WC predicts that MnSnF₆ [Fm3̄m] (remark: not the ground state) has a volume per atom of 16.8 Å3/atom. Experiment gives MnSnF6 (R-3) a volume of 14.93 Å³/atom (diffraction).
B1WC gives LaMnBiO₆ [P312] (remark: not the ground state) a net spin moment of 0.33 Bohr magnetons per atom.